First-principles data

We ran HSE06 on La3P2Se (C2/m) and found that its atomic volume is 27.8 Å³/atom.

When ordered Mg0.5Zn0.5Se (R-3m) (-1% biaxial strain in the (0001) plane) is calculated with r2SCAN, the atomic volume is 19.4 Å³/atom.

We ran PBEsol on Sc4Ba3O9 (R-3) and found that its atomic volume is 14.2 Å³/atom.

We ran PET-MAD-S 1.6 (machine-learned potential) on AuAgCl6 (R-3) and found that its atomic volume is 24.3 Å³/atom.

When ZnS (P63mc) is measured, the volume is 19.81 Å³/atom (diffraction). We ran PBEsol on wurtzite zinc(II) sulfide and found that its atomic volume is 19.2 Å³/atom.

We ran WC on ScLaNa2SeS3 (Pm) (+2% biaxial strain in the (010) plane) and found that its atomic volume is 24.0 Å³/atom.

When Ti3Sr2BaO9 (P4/mmm) is calculated with PBEsol, the atomic volume is 12.0 Å³/atom.

We ran r2SCAN on Sr4Mg2Sb3As (Cm) and found that its atomic volume is 33.0 Å³/atom.

When BiEu2Sb2 (Immm) is calculated with PBEsol, the atomic volume is 29.8 Å³/atom.

Experiment gives BeSiN2 (Pna21) a volume of 8.36 Å³/atom (diffraction). We ran PET-OMat-S+D3(BJ) (machine-learned potential) on chalcopyrite beryllium silicon nitride and found that its atomic volume is 8.3 Å³/atom.

As measured, unstrained Al5C3N (P63mc) has a volume of 11.22 Å³/atom (diffraction). When Al5C3N (P63mc) (-2% biaxial strain in the (0001) plane) is calculated with r2SCAN, the atomic volume is 10.9 Å³/atom.

We ran HSE12s on WNbTaC2 (P2/m) and found that its atomic volume is 12.2 Å³/atom.

We ran PBEsol on YRe2Ga2C (P4/mmm) and found that its atomic volume is 15.4 Å³/atom.

When full-Heusler Fe2TiGe (Fm-3m) is calculated with SCAN, the atomic volume is 11.7 Å³/atom.

We ran rigid-ion Morse (force field) on ordered Mg0.25Zn0.75O (P-43m) and found that its atomic volume is 11.8 Å³/atom.

We ran vdW-DF2 on ordered RbTa0.75Nb0.25O3 (Im-3m) and found that its atomic volume is 14.1 Å³/atom.